compound & symmetry & case & experiment & functional & remark & result \\
\hline
Ir15Ga16 & Fm-3m & neutral Ir vacancy & - & r2SCAN meta-GGA & - & M$_{tot}$(with vacancy) − M$_{tot}$(pristine) 0.00 μ_B \\
Mn$_{2}$Bi & Cmcm, No. 63 & - & - & r2SCAN meta-GGA & - & B$_{0}$ 31 GPa \\
In$_{8}$W$_{7}$Se$_{15}$S$_{7}$ & R3, No. 146 & - & - & r2SCANh & - & heat of formation -0.7 eV per atom \\
Mg$_{5}$InBi$_{4}$ & P$\bar{3}$m1, No. 164 & (01$\bar{1}$2)-oriented surface & - & r2SCAN+rVV10 & - & work function Φ 3.9 eV \\
LaY$_{10}$AcN$_{12}$ & P4mm, No. 99 & - & - & r2SCAN meta-GGA & - & net spin moment 0.0 Bohr magnetons per atom \\
orthorhombic perovskite scandium aluminate & - & (112)-oriented surface, against: SiC & - & band alignment (HSE06, as a correction to r2SCAN) & - & HSE06 conduction band offset relative to cubic SiC 2.56 eV; valence-band discontinuity ΔE$_{v}$ seen by holes from cubic SiC (HSE06 hybrid functional) 1.79 eV; min(CBO, VBO) vs. cubic SiC (HSE06, most stable face) 1.79 eV \\
Zn2Al2Se5 & P21 & - & - & HSE06 hybrid DFT & - & calculated minimum direct band gap 3.19 eV \\
Mg$_{3}$Ga$_{4}$O$_{9}$ & C2/m, No. 12 & (100)-oriented surface & - & r2SCAN meta-GGA & - & surface energy 0.9 J/m2 \\
ordered Cd$_{0.25}$Zn$_{0.75}$S & Pmn2$_{1}$, No. 31 & - & - & r2SCAN+rVV10 & - & atomic volume 21 Å^3/atom \\
CrFe2Co4Pt9 & P4/mmm & - & - & r2SCAN meta-GGA & the magnetic order is undecided & net spin moment 0.9 Bohr magnetons per atom \\
CuBe7Zn4 & R3m & - & - & r2SCAN meta-GGA & - & heat of formation 0.0 eV per atom \\
Sr$_{5}$GaO$_{2}$ & Cmmm, No. 65 & - & - & r2SCAN meta-GGA & - & crystallographic density D$_{x}$ 4.21 g/cm^3; energy above the convex hull of competing phases 79 meV per atom; crystal binding energy relative to isolated atoms 3.72 eV per atom; D(E$_{F}$) 0.05 per eV per atom \\
Bi$_{3}$GeVMoO$_{12}$ & P1, No. 1 & - & - & r2SCAN meta-GGA & - & crystallographic density D$_{x}$ 7.12 g/cm^3; crystal binding energy relative to isolated atoms 4.92 eV per atom \\
SeO2 & Ama2 & - & SeO2 (P42/mbc): volume = 14.75 Å³/atom (286 K, diffraction) & r2SCAN meta-GGA & - & atomic volume 15 Å^3/atom \\
TaMo$_{7}$Ge$_{8}$Si$_{8}$ & P4mm, No. 99 & - & - & r2SCAN meta-GGA & - & shear modulus 138 GPa; modulus of elasticity in tension 331 GPa \\
Mg7Hg6ReTe14 & R3 & - & - & r2SCAN+rVV10 & - & B$_{0}$ 41 GPa \\
Ir$_{6}$ZnGa$_{5}$ & Immm, No. 71 & (100)-oriented surface & - & r2SCAN meta-GGA & on (100), nearest to Ir and Zn & dissociation barrier of adsorbed H$_{2}$O (r2SCAN) 0.81 eV; r2SCAN E$_{act}$ for surface dissociation of H$_{2}$O (gas-phase initial state) 0.43 eV; E$_{TS}$(H$_{2}$O dissociation, r²SCAN) 0.43 eV \\
Pr$_{2}$Ni$_{17}$ & P6$_{3}$/mmc, No. 194 & - & - & r2SCAN meta-GGA & - & heat of formation -0.1 eV per atom \\
KAg$_{23}$YNi$_{7}$F$_{48}$ & P$\bar{1}$, No. 2 & - & - & r2SCAN+U & - & maximum local moment m$_{max}$ 1.70 μ_B; volume magnetization μ$_{0M}$ 0.07 T; energy change from FM to the most stable non-FM ordering -43.4 meV per magnetic atom \\
Nb$_{2}$VN$_{3}$ & P$\bar{6}$2m, No. 189 & - & - & r2SCAN meta-GGA & - & shear modulus 228 GPa; modulus of elasticity in tension 556 GPa \\
MoZn4In7Sn4P15Cl & P1 & - & - & r2SCANh & - & heat of formation -0.3 eV per atom \\
brucite (magnesium hydroxide) & - & - & density = 2.37 g/cm³ (brucite, 298 K), cohesive energy = 2005.9 kJ/mol (298.15 K, atomisation enthalpy at 298 K) & r2SCAN meta-GGA & - & crystallographic density D$_{x}$ 2.42 g/cm^3; energy above the convex hull of competing phases -20 meV per atom; crystal binding energy relative to isolated atoms 4.28 eV per atom \\
ordered In$_{0.75}$Ga$_{0.25}$N & Pmn2$_{1}$, No. 31 & - & - & QSGW & - & calculated E$_{g}$ 1.8 eV \\
Ni$_{8}$Cr$_{2}$O$_{11}$ & P$\bar{1}$, No. 2 & - & - & r2SCAN+U & - & crystallographic density D$_{x}$ 6.26 g/cm^3; energy above the convex hull of competing phases 34 meV per atom \\
Ba3Ir4Ge16 & I4/mmm & (001) surface & - & r2SCAN+rVV10 & - & surface energy 1.0 J/m2 \\
alpha-Cs2MoO4 & Pnma & - & - & HSE06 hybrid DFT & - & calculated minimum direct band gap 6.18 eV \\
CdBeTe$_{2}$ & Pna2$_{1}$, No. 33 & - & - & r2SCAN+rVV10 & - & B$_{0}$ 51 GPa \\
Hf$_{2}$GaGe$_{2}$Te & Cmcm, No. 63 & - & - & r2SCAN+rVV10 & - & heat of formation -0.6 eV per atom \\
KLiCuPO$_{4}$ & P1, No. 1 & - & - & HSE06 hybrid DFT & - & calculated E$_{g}$ 4.1 eV \\
double perovskite Sr$_{2}$CoNbO$_{6}$ & Fm$\bar{3}$m, No. 225 & - & - & r2SCAN meta-GGA & - & crystallographic density D$_{x}$ 6.01 g/cm^3; energy above the convex hull of competing phases -18 meV per atom; crystal binding energy relative to isolated atoms 5.94 eV per atom \\
Hf$_{2}$N$_{2}$Po & P6$_{3}$/mmc, No. 194 & - & - & r2SCAN meta-GGA & - & heat of formation -1.5 eV per atom \\
Cu2Sc2O5 & Pna21 & - & - & r2SCAN+U & - & calculated minimum direct band gap 2.03 eV \\